Calculated properties

When Hf2LaKO6 in Fm-3m is calculated with MACE-MPA-0 (machine-learned potential), the incompressibility is 166 GPa. We ran DFT (PBE) on Ni and found that its incompressibility is 196 GPa. As measured, Ni (Fm-3m) has a bulk modulus of 187.6 GPa (0 K). When GeSi2 in P-3m1 is calculated with DFT (PBE), the incompressibility is 79 GPa. When NbBiLi2O6 in R-3 is calculated with DFT (PBE), the incompressibility is 119 GPa. When HgAg2SiTe4 in I-42m is calculated with SevenNet-0 (machine-learned potential), the incompressibility is 38 GPa. We ran DFT (PBEsol) on TiMoN in P3m1 and found that its incompressibility is 246 GPa. We ran DFT (PBEsol) on rock-salt PbS and found that its incompressibility is 60 GPa. In the lab, it shows a bulk modulus of 51 GPa (alpha, rock salt (B1), angle-dispersive powder XRD in DAC). When GaSb is calculated with vdW-DF2, the incompressibility is 30 GPa. In experiments on it, the bulk modulus is 57 GPa (zincblende). We ran PET-MAD-S 1.6 (machine-learned potential) on InLi3 in Fm-3m and found that its incompressibility is 24 GPa. When NiCoFe in P3m1 is calculated with EAM (force field), the incompressibility is 156 GPa. Experiment gives NiCoFe (alloy, Fm-3m) a bulk modulus of 177 GPa (from single-crystal sound velocities). We ran PET-OMat-S+D3(BJ) (machine-learned potential) on AlGa4As5 in Cm and found that its incompressibility is 68 GPa. When GeSi3 in Cmcm is calculated with GFN1-xTB (tight binding), the incompressibility is 81 GPa. We ran MACE-MPA-0 (machine-learned potential) on Ca8ZnSnO10 in R-3m and found that its incompressibility is 109 GPa. When HgZnS2 in P-4m2 is calculated with SevenNet-0 (machine-learned potential), the incompressibility is 56 GPa. When CuIr2 in I4/mcm is calculated with MACE-MPA-0 (machine-learned potential), the incompressibility is 284 GPa. We ran PET-MAD-S 1.6 (machine-learned potential) on Ag2Ba2CSe in P-6m2 and found that its incompressibility is 41 GPa. We ran MACE-MPA-0+D3(BJ) (machine-learned potential) on GaInS2 in P-6m2 and found that its incompressibility is 37 GPa. We ran DFT (PBEsol) on MgCaGe in F-43m and found that its incompressibility is 45 GPa. We ran PET-OMAD-S (machine-learned potential) on PtTaSi2 in P4/mmm and found that its incompressibility is 205 GPa. When Zn3CdSnSiO8 in R3m is calculated with MACE-MPA-0 (machine-learned potential), the incompressibility is 151 GPa. When ZrHfGe2Si2 in C2 is calculated with MACE-MPA-0 (machine-learned potential), the incompressibility is 129 GPa. We ran SevenNet-0+D3(BJ) (machine-learned potential) on ZrHfS4 in I-4m2 and found that its incompressibility is 54 GPa. We ran DFT-LDA on Ge2Ga2S5 in P-3m1 and found that its incompressibility is 55 GPa. When Al4Hf8CN3 in P-3m1 is calculated with PET-OMat-S (machine-learned potential), the incompressibility is 146 GPa. When Ti4GeSi in P-6m2 is calculated with MACE-MPA-0 (machine-learned potential), the incompressibility is 160 GPa. We ran PW91 on Mg3P2 in P-3m1 and found that its incompressibility is 60 GPa. We ran PW91 on Ti2Pt2GeSi in P-4m2 and found that its incompressibility is 168 GPa. We ran PET-OMAD-S (machine-learned potential) on Bi2Hf3S3 in P-62m and found that its incompressibility is 79 GPa. We ran PET-OMat-S (machine-learned potential) on Mg5S4Te in I-4m2 and found that its incompressibility is 49 GPa. When antifluorite Cu2Se is calculated with PET-OMat-S (machine-learned potential), the incompressibility is 82 GPa. When SnCoSb2 in R3m is calculated with PET-OMat-S (machine-learned potential), the incompressibility is 48 GPa. When NbTiHf2O8 in Cm is calculated with CHGNet 0.3.0 (machine-learned potential), the incompressibility is 133 GPa.